Calculated properties

Task: estimate the PBE result for orthorhombic CuGeO3.
Answer: Cu spin magnetic moment m_s 0.56 Bohr magnetons

Q: What does HSE06 give for tetragonal KCuF3 [I4/mcm]?
A: The Cu spin magnetic moment m_s is 0.81 Bohr magnetons.
Experimentally, it has an ordered moment of 0.49 μB (for Cu, neutron diffraction).